LaNb2O6 (C2/m), (010) facet, 8.1 Å thick by SevenNet-0 (machine-learned potential) → surface energy 0.57 J/m^2
Co (R-3m), (0001) surface, 6.7 Å film by DFT-PBEsol → work function φ 4.79 eV; vs expt.: Co (hcp, P63/mmc): work function = 5.1 eV ((0001) face, 300 K, photoemission)
Sr2SnO4 (strontium orthostannate) (Pbam), point defect Sr_i (q = 0), simulation box of 28 atoms by DFT-r2SCAN → largest host-atom relaxation distance 1.226 Å
MnGa2O4 (Fd-3m) by DFT-HSE06 (remark: not the ground state) → atomic volume 10.8 Å³ per atom
Cr7Se8 (C2/m), Te substituting for Se (site 1 of 3), 1 in 16 by HISS → net spin magnetization integrated over the cell 6.406 μ_B, maximum local spin moment 3.529 μ_B
Sr2AsCl (R-3m), (11-20) facet, 11.1 Å thick by HISS (remark: doubtful: it includes the strain energy of another functional's geometry) → surface energy 0.72 J/m^2
KLaS2 (potassium lanthanum sulfide) (R-3m), point defect Y_La, 1 out of 7 by HISS → computed widest gap in the density of states around E_F 3.869 eV, computed E_LUMO − E_HOMO 3.869 eV; vs expt.: KLaS2 (R-3m): optical gap = 3.82 eV (at room temperature, from the photoluminescence excitation spectrum, on a lightly Eu-doped single crystal)
HfZr3CN3 (P4mm), (110) facet, 6.9 Å thick by HISS → computed band-gap energy 0.00 eV